Task: estimate the HSE06 result for Ba2 I5 Li1 (I4/mcm, #140).
Answer: calculated bandgap 4.04 eV

Q: What does r2SCAN+rVV10 give for Cl2 O1 Th1 (R3m, #160)?
A: The atomic volume is 22.7 Å3/atom.

Task: estimate the RPBE result for the (001) surface of Ni2RhPt2 (I4mm).
Answer: RPBE molecular adsorption energy of N$_2$ -0.23 eV

Task: estimate the r2SCAN+rVV10 result for Al1 Pt2 (Fm$\bar{3}$m, #225).
Answer: mass density 14.53 g/cm³, cohesion energy 6.16 eV/atom and electronic density of states at the Fermi level N(E$_F$) 0.32 per eV per atom

Task: estimate the r²SCAN result for Al1 Pt2 Zn1 (Fm$\bar{3}$m, #225).
Answer: mass density 14.05 g/cm³, energy above the lowest-energy combination of other phases 68 meV/atom, cohesion energy 4.91 eV/atom and electronic density of states at the Fermi level N(E$_F$) 0.38 per eV per atom

Task: estimate the r²SCAN result for TiMo2B4 (Immm).
Answer: atomic volume 9.5 Å3/atom

Task: estimate the HSE06 result for Sb3 Sn1 Th1 (P4/nmm, #129).
Answer: calculated bandgap 0.00 eV

Task: estimate the r²SCAN result for Ca2TiSnO6 (P21/c).
Answer: mass density 4.84 g/cm³, energy above the lowest-energy combination of other phases 9 meV/atom and cohesion energy 5.88 eV/atom

Q: What does HSE06 give for As1 I1 La4 O4 (Cmmm, #65)?
A: The calculated bandgap is 2.30 eV.

Task: estimate the DFT code (r2SCAN) result for GaAs grown at 900 °C with anion share 0.7, incorporating 38% AlAs and 10^20.5 beryllium atoms per cm³.
Answer: acceptor binding energy 0.0345 eV

Q: What does r2SCAN+rVV10 give for ZrSnBr6 (R-3)?
A: The mass density is 4.54 g/cm³, the energy above the lowest-energy combination of other phases is 27 meV/atom and the cohesion energy is 3.57 eV/atom.

When CaZnSi3O8 (P-1) is measured, the volume is 12.99 Å³/atom (293 K, diffraction).
Q: What does r²SCAN give for CaZnSi3O8 (P-1)?
A: The atomic volume is 13.0 Å3/atom.

Q: What does r²SCAN give for potassium pentafluorotellurate(IV) (KTeF$_5$) (Pnma, #62)?
A: The energy above the lowest-energy combination of other phases is -39 meV/atom.

Q: What does r²SCAN give for Ba1 Pd2 Si1 (110) (Cmcm, #63)?
A: The surface energy γ is 0.85 J m-2.

Q: What does our DFT code (PBEsol) give for HfO2: polar orthorhombic HfO2 with 1 O, 1 Zr and 1 H added, and 1 Hf removed, in charge state −2, structure 6d1573?
A: The E − E$_{start}$ is -0.01 eV.

Task: estimate the r2SCAN+rVV10 result for Au3 Na2 Zr4 (001) (I4/mmm, #139).
Answer: surface energy γ 0.40 J m-2

Q: What does r2SCAN+rVV10 give for Ac1 Ca1 I3 Te1 (001) (P2$_1$/m, #11)?
A: The surface energy γ is 0.11 J m-2.

Q: What does PBE give for La1 Ru4 Sc1 (P$\bar{3}$m1, #164)?
A: The ΔE$_f$ is -0.22 eV/atom.

Experimentally, GaSe (P63/mmc) has a volume of 24.24 Å³/atom (diffraction).
Task: estimate the HSE06+D3 result for beta-gallium(II) selenide.
Answer: atomic volume 23.7 Å3/atom

Q: What does r²SCAN give for double perovskite Ca$_2$GaTaO$_6$?
A: The total magnetic moment per atom is 0.00 μB per atom.

As measured, RbCaF3 (Pm-3m) has a volume of 17.56 Å³/atom (diffraction).
Q: What does r²SCAN give for rubidium calcium trifluoride (RbCaF$_3$) (Pm$\bar{3}$m, #221)?
A: The atomic volume is 17.6 Å3/atom.

Q: What does PBE give for Ca1 Ru1 Si1 (P4/nmm, #129)?
A: The atomic volume is 20.3 Å3/atom.

Q: What does r2SCAN+D4 give for scandium oxyiodide (ScOI) (P4/nmm, #129)?
A: The mass density is 4.94 g/cm³.

Task: estimate the rev-vdW-DF2 result for vacancy-ordered double perovskite cesium tin(IV) bromide.
Answer: ΔE$_f$ -1.30 eV/atom

Q: What does r2SCAN+rVV10 give for CuAu-ordered GaAlAs2 (P-4m2)?
A: The total magnetic moment per atom is 0.00 μB per atom.

Q: What does r2SCAN-D4 give for Zn-ZIF with Cl at the 2-position and H at the 4- and 5-positions of the linker?
A: The mass density is 1.10 g/cm³.

Q: What does r²SCAN give for Ru1 Sb1 (Pnma, #62)?
A: The mass density is 10.00 g/cm³, the energy above the lowest-energy combination of other phases is 65 meV/atom, the cohesion energy is 4.57 eV/atom and the electronic density of states at the Fermi level N(E$_F$) is 0.94 per eV per atom.

In experiments on ZnTe0.5Se0.5 (alloy, F-43m), the band gap is 2.12 eV.
Task: estimate the HSE06 result for ordered ZnTe$_{0.5}$Se$_{0.5}$ (R3m, #160).
Answer: calculated minimum vertical gap between the valence and conduction bands 1.55 eV

Task: estimate the PBE result for Ge2 Hf2 Li1 Sc1 (P$\bar{4}$m2, #115).
Answer: total magnetic moment per atom 0.00 μB per atom

Task: estimate the DFT code (PBEsol) result for TiN: the TiN(001) surface with 1 Cl and 2 H added, and 1 N removed, structure 73d6cc.
Answer: E − E$_{start}$ -2.97 eV

Q: What does drift-diffusion with capture rates from HSE06-corrected PBE levels and PBE couplings give for O in a 4 µm thick Si layer doped to 5 × 10¹⁴ cm⁻³?
A: The common logarithm of the dark current is -18.5 A/cm².

Task: estimate the VASP (PBEsol with hybrid band edges) result for GaSb grown in a hydrogen ambient (10^−3 bar, 700 °C, anion share 0.75) with Zn at a doping level of 10^19.95 cm⁻³ and given a post-growth anneal at 500 °C (remark: in holes, at the solubility limit).
Answer: log10 of the maximum achievable doping in cm⁻³ 20.41